hexagonal Ba5P3Cl (P63/mcm) was studied in HSE06, where its calculated least direct gap equals 1.08 eV.
orthorhombic strontium zinc oxide (Pnma) was studied in HSE06, where its calculated least direct gap equals 3.84 eV. Experimentally, SrZnO2 (Pnma) has a band gap of 3.95 eV (nanostructure, optical absorption edge).
Within HSE06, orthorhombic KAuS (Cmcm) is found to have a calculated least direct gap of 3.25 eV.
Within r2SCAN, trigonal CoTaTe2 (P3m1) is found to have a calculated least direct gap of 0.77 eV.
Within HSE06, triclinic Rh(AsF6)F2 (P-1) is found to have a calculated least direct gap of 3.44 eV.
Within HSE06, tetragonal Rb2NaHoCl6 (I4/m) (remark: 4f levels left out) is found to have a calculated least direct gap of 6.82 eV.
Within HSE06, orthorhombic Zn3S2Cl2 (Pmmm) is found to have a calculated least direct gap of 4.13 eV.
NaCaAcCl6 (P3) was studied in HSE06, where its calculated least direct gap equals 6.49 eV.